DFT results

formula; symmetry; system; theory; calculated band gap [eV]; experiment
In6Ga2Se5S3; P3m1; +3% uniaxial strain along [1-100], other dimensions held; HSE06@PBE; 0.85; -
rhombohedral BaTiO3; R3m; +3% biaxial strain in the (0001) plane; GW (G0W0@LDA); 4.27; unstrained BaTiO3 (perovskite, P4mm): band gap 3.3 eV (approximate)
Mg2Cl3Br; P-6m2; -; r2SCAN; 3.58; -
ordered Zr0.5Ti0.5S0.5Se1.5; P3m1; at 3 GPa; PBE; 0.00; -
ordered Hf0.25Zr0.75S0.5Se1.5; Pm; +3% [010] uniaxial strain, lateral dimensions fixed; PBE+D3(BJ); 0.28; -
Na3As; Fm-3m; -1.5% uniaxial strain along [110], other dimensions held; HSE06@PBE; 0.89; -
ordered ScIn0.5Al0.5O3; R3; -; AM05; 3.83; -
yttrium scandate; P6_3/mmc; +1.6% [1-100] uniaxial strain, lateral dimensions fixed; HSE06; 4.87; YScO3 (amorphous): band gap 6.0 eV (film)
Pb4S2SnTe3; C2/m; biaxial ε_∥ = -0.5%, (001) plane; HSE06; 0.36; -
AlGaIn5N7; R3m; biaxial ε_∥ = +2.4%, (0001) plane; HSE06+D3(BJ)-ATM; 0.82; -
ordered Tl3Si0.5Ge0.5F7; Cmmm; at 6 GPa; PBEsol; 3.26; -
ordered W0.5Mo0.5Te2; -; isolated sheet; PBEsol; 1.18; -
Al2NV3; P4_132; biaxial ε_∥ = +2%, (001) plane; LAK; 0.00; -
RuCo3Si8; Cmmm; -0.75% biaxial strain in the (001) plane; PBEsol; 0.00; -
BaClP; Cc; under biaxial strain of -3% in the (001) plane, other dimensions fixed; GLLB-SC; 1.79; -
Ca2O6SnZr; I4/m; -; HSE06@PBE; 6.06; -
Al2InNP2; I-4m2; -; HSE06; 1.01; -
HfO8SiZr2; P-4m2; at the lattice parameters of HfZr2TiO8; PBE; 1.33; -
ordered W0.5Mo0.5O3; P4/mmm; at 9 GPa; GLLB-SC; 1.59; -
ordered MoSe1.5Te0.5; P3m1; under biaxial strain of +1.5% in the (0001) plane, other dimensions fixed; HSE06@PBE; 1.01; MoSe1.5Te0.5 (alloy, P63/mmc): optical gap 1.42 eV (1 layer, photoluminescence peak)
MgZn5O6; Cm; +1.6% biaxial strain in the (001) plane; r2SCAN; 1.46; -
ordered In0.5Ga0.5S0.5Se0.5; -; isolated sheet, uniaxially strained in-plane by +4.8%, normal to a shortest lattice vector, remaining dimensions unchanged; HSE06@PBE; 1.79; -
Ag2O2Sr; I4_1/amd; -; AM05; 1.44; -
ZnI2; -; sheet; HSE06; 3.90; -